DFT (LDA) run on Ti2N2S [#36] finished: atomic volume = 16.8 Å³/atom
DFT-PBE run on Ag2TaNbO6 [#146], +2% biaxial strain parallel to (0001) finished: calculated Eg = 1.85 eV
DFT (LDA) run on Sc2Ge2Se5 [#164] finished: hole effective mass (harmonic mean over directions) = 0.654 m_e
DFT (LDA) run on CrFePtPd [Pmm2], on the lattice of CrFePtNi finished: density of states N(E) averaged over approximately EF ± 0.4 eV = 0.983 states/eV per atom, maximum atom-resolved spin moment = 2.404 μ_B
PBE+U run on Cd2V3NiO8 [P-1] finished: maximum atom-resolved spin moment = 1.900 μ_B
PET-MAD-S 1.6 (machine-learned potential) run on Mg3Al4 [#12] (remark: without LO-TO splitting) finished: ω_max(Γ) = 310 cm-1
EDIP (force field) run on 3C-SiC [#216], ε_[001] = +1.2%, uniaxial finished: lowest optical phonon frequency at Γ (imaginary shown as negative) = 1074 cm-1
DFT-PBE run on HfWO5 [#31] finished: me* = 0.76 m_e
PBE+U run on CsVRe2O8 [#164] finished: atomic volume = 20.6 Å³/atom
MACE-MPA-0 (machine-learned potential) run on NbSiC2 [R3m] (remark: without LO-TO splitting) finished: ω_max(Γ) = 607 cm-1
DFT-PBEsol run on YZnPO [#166], +1.6% biaxial strain parallel to (10-10) finished: E(ε) − E(0) = 5.056 meV atom⁻¹, mean in-plane normal stress in the tension-positive convention = 3.168 GPa
DFT (r2SCAN) run on TaGe2 [#139], 9 GPa finished: atomic volume = 16.7 Å³/atom; vs measured: TaGe2 (P6222) at ambient pressure: volume 15.79 Å³/atom (diffraction)
WC run on HgMg2SeTe2 [#119], in the unit cell of HgCd2SeTe2 finished: second-order elastic constant C33 = 49.65 GPa, second-order elastic constant C44 = 16.15 GPa, Voigt-Reuss-Hill Poisson ratio ν_VRH = 0.368, speed of sound (longitudinal, polycrystalline) = 3.358 km s⁻¹, transverse sound velocity vt of the polycrystalline aggregate = 1.533 km s⁻¹, θD from elastic constants = 162.6 K
HSE06@PBE run on Li6Hf2Se7 [#15] finished: calculated Eg^dir = 2.519 eV
DFT-PBEsol run on Co3Ni2Si10 [#71] finished: density of states N(E) averaged over approximately EF ± 0.4 eV = 0.211 states/eV per atom
DFT (r2SCAN) run on CrHfN2 [#123] finished: total magnetic moment per atom = 0.76 μB per atom
hybrid DFT (HSE06) run on ScSbI6, sheet finished: calculated Eg = 3.06 eV
DFT-PBEsol run on YGa2 [#191] (remark: doubtful) finished: mean Fermi speed = 6.424 10⁵ m/s, second-order elastic constant C33 = 96.03 GPa
DFT-PBEsol run on Mg6Sb3As [#166] finished: atomic volume = 27.3 Å³/atom
DFT (LDA) run on Ge3Si3C2 [#156] finished: ΔHf = 1.00 eV/atom
DFT-PBE run on MgZnO2 [#166], +1% biaxial strain parallel to (0001) finished: hole effective mass (harmonic mean over directions) = 1.201 m_e, E(ε) − E(0) = 1.896 meV atom⁻¹, mean in-plane normal stress in the tension-positive convention = 3.260 GPa
DFT-PBEsol run on TiO2 [#154], +1.2% biaxial strain parallel to (11-20) finished: E(ε) − E(0) = 1.364 meV atom⁻¹, mean in-plane normal stress in the tension-positive convention = 1.059 GPa
DFT-PBEsol run on CsNaPb2Cl6 [P4/mmm] finished: me* = 0.27 m_e
DFT-PBEsol run on Cs2CuScCl6 [#164], -1.5% biaxial strain in (11-20), no Poisson relaxation finished: me* = 1.39 m_e
DFT-PBE run on GaTaC2 [P63mc] finished: hole effective mass (harmonic mean over directions) = 0.937 m_e
HSE06+D3(BJ) run on HgZn3Se2Te2 [P3m1], -1.5% biaxial strain in the (0001) plane finished: calculated Eg = 0.32 eV
PET-MAD-S 1.6 (machine-learned potential) run on Sc4IrCuZn2 [R-3m] finished: atomic volume = 17.5 Å³/atom
DFT-PBEsol run on Rb6ClBr5 [C2/m], -1% biaxial strain in the (100) plane finished: atomic volume = 32.7 Å³/atom
HSE06@PBE run on tetragonal KNbO3 finished: calculated Eg = 3.46 eV
DFT-PBE run on Nb4AlC3 [#194] finished: atomic volume = 13.0 Å³/atom
PET-MAD-S 1.6 (machine-learned potential) run on WMoSe4, 2D sheet, εyy = +1.5%, other strain components zero, y in-plane and ⊥ shortest lattice vector finished: E(ε) − E(0) = 2.416 meV atom⁻¹, σ2D (uniaxial, tensile positive) = 1.616 N/m
MACE-MPA-0 (machine-learned potential) run on HfZrTi2O8 [I-4], +1.5% biaxial strain in the (001) plane finished: E(ε) − E(0) = 6.442 meV atom⁻¹, mean in-plane normal stress in the tension-positive convention = 6.084 GPa